| formula | symmetry | system | functional | cell volume per atom [Å3/atom] | lab value |
|---|---|---|---|---|---|
| HfN | P63/mmc | - | PET-MAD-S 1.6 (machine-learned potential) | 11.5 | HfN (Fm-3m): volume 11.53 Å³/atom (diffraction) |
| MgLa₃ | Pm3̄m | - | DFT (PBE) | 35.1 | - |
| B20 MnSi | P2₁3 | - | DFT (PBEsol) | 11.2 | volume 11.84 Å³/atom (diffraction) |
| A15 Zr₃Au | - | biaxially strained by +1% in the (110) plane | DFT (PBE) | 21.3 | unstrained Zr3Au (Pm-3n): volume 20.64 Å³/atom (diffraction) |